First-principles data

compound; symmetry; case; functional; result; expt.
KNi2Te2; I4/mmm; -; r2SCAN+rVV10; "ρ_calc 5.83 g cm⁻³; energy above the convex hull of competing phases 35 meV atom⁻¹; cohesive energy per atom 3.61 eV per atom; N(EF) 0.33 per eV per atom"; -
MgZnAs4; F222; -; r2SCAN; "minimum directional electron effective mass 0.17 m₀; effective electron mass mn* in the direction of largest mass 0.28 m₀; electron DOS mass 0.22 m₀; energy separation to the next conduction band at the CBM 0.35 eV; smallest splitting between the lowest and next conduction bands near the conduction band minimum 0.25 eV; hole effective mass in the lightest direction 0.20 m₀"; -
orthorhombic Nb₂V₃Ga; Amm2; -; r2SCAN; vF 2.21 10⁵ m/s; -
tetragonal NaSr₂ReO₆; I4/m; -; HSE06; calculated minimum direct band gap 3.54 eV; -
Zr2RhIrBi2; P-4m2; -; r2SCAN+rVV10; effective mass of electrons 0.37 m₀; -
tetragonal La₂CuSb₂; P4̄m2; -; PBEsol; "ω_log 12.2 meV; product λ⟨ω²⟩ of EPC constant and mean square phonon frequency 43 meV²"; -
orthorhombic Rb₂Ni₃S₄; Fmmm; -; r2SCAN; V/N 22.3 Å³ per atom; -
monoclinic Ge₂SeBr₂; Cm; -; HSE06; calculated band-gap energy 1.66 eV; -
cubic Y₂PtAu; Fm3̄m; -; PBE; V/N 22.4 Å³ per atom; -
hexagonal Cs₂SnGe₃O₉; P6₃/m; -; HSE06; calculated minimum direct band gap 4.98 eV; -
α-HfNI; -; -; rev-vdW-DF2; V/N 23.9 Å³ per atom; -
orthorhombic KAuTe; Cmcm; -; r2SCAN+rVV10; V/N 35.8 Å³ per atom; KAuTe (P63/mmc): volume 30.36 Å³/atom (diffraction)
LuGaS2; R3m; -; HSE06; calculated minimum direct band gap 2.82 eV; -
monoclinic Sn₃(PO₄)₂; P2₁/c; -; r2SCAN+rVV10; formation enthalpy -1.99 eV per atom; -
monoclinic Tc₂FeP₄; Cm; -; r2SCAN; "maximum local moment m_max 1.24 Bohr magnetons; spontaneous magnetization 0.00 T; magnitude of the spin polarisation of the Fermi-level density of states 0.0 %; ferromagnetic stabilization energy relative to the lowest competing magnetic order -6 meV per magnetic atom"; -
hexagonal Ca₂MgCd₃; P6₃/mmc; -; phonons alone in r2SCAN, at 300 K; electron mean free path λ at 300 K (r2SCAN) 11.3 nm; -
orthorhombic Cs₂PdSe₂; Immm; -; r2SCAN; ε∞ (r2SCAN) 5.88; -
hexagonal LaZn₅; P6/mmm; -; r2SCAN; line resistivity at 8 nm linewidth and 300 K (square cross-section, r2SCAN) 31.9 μΩ-cm; -
AuSiP; R3m; -; HSE06 with spin-orbit coupling; calculated band-gap energy 1.35 eV; -
rhombohedral Pb₂PoSe; R3̄m; -; r2SCAN; high-frequency dielectric constant 24.57; -
trigonal KY₂CuO₄; P3̄m1; -; r2SCAN; "ρ_calc 4.57 g cm⁻³; energy above the convex hull of competing phases 28 meV atom⁻¹; cohesive energy per atom 5.84 eV per atom"; -
rhombohedral ScTiN₂; R3̄m; -; r2SCAN; "α²F-weighted log-average phonon energy from r2SCAN 41.9 meV; London magnetic penetration depth of the defect-free crystal from r2SCAN 41 nm; ξ_clean (r²SCAN) 320 nm; relative spread of the superconducting gap Δk across the Fermi surface in r2SCAN 49 %; λep⟨(ħω)²⟩ with the r²SCAN functional 1092 meV²"; -
orthorhombic ZnCrO₄; Cmcm; -; r2SCAN; formation enthalpy -1.77 eV per atom; -
trigonal CaGa₂H₂; P3̄m1; -; r2SCAN; "frequency of the highest optical mode at q = 0 neglecting LO–TO splitting 1489 cm⁻¹; min. optical phonon freq. 119 cm⁻¹; frequency of H vibrating in phase with its periodic images 1001 cm⁻¹"; -
hexagonal NaPbF₃; P6₃22; -; PBEsol; formation enthalpy -2.42 eV per atom; -
orthorhombic AsP; Cmc2₁; -; rev-vdW-DF2; "ρ_calc 4.14 g cm⁻³; energy above the convex hull of competing phases 55 meV atom⁻¹"; -
orthorhombic CuHS; Pmn2₁; -; r2SCAN+D4; "electron DOS mass 0.34 m₀; smallest splitting between the lowest and next conduction bands near the conduction band minimum 0.40 eV; minimum directional electron effective mass 0.20 m₀; effective electron mass mn* in the direction of largest mass 0.59 m₀; energy separation to the next conduction band at the CBM 0.47 eV; hole DOS mass 0.97 m₀"; -
AcIrIn5; P4/mmm; -; PBEsol; "ω_log 9.4 meV; product λ⟨ω²⟩ of EPC constant and mean square phonon frequency 39 meV²"; -
rhombohedral TaC; R3̄m; -; phonons alone in PBEsol, at 300 K; 300 K mean free path of conduction electrons 3.4 nm; -
SrThN2; R-3m; -; r2SCAN with spin-orbit coupling; signed inversion gap at the r2SCAN level (positive if normal, negative if inverted) 0.92 eV; -
monoclinic NaSbP₂S₆; P2₁; -; r2SCAN; "ρ_calc 2.79 g cm⁻³; energy above the convex hull of competing phases 5 meV atom⁻¹; cohesive energy per atom 3.33 eV per atom"; -
tetragonal LaPaN₂Se; P4mm; temperature: 300; Boltzmann equation in r2SCAN; Tr(κL)/3 at 300 K from DFT (r2SCAN) and the Boltzmann transport equation 11.07 W/(m·K); -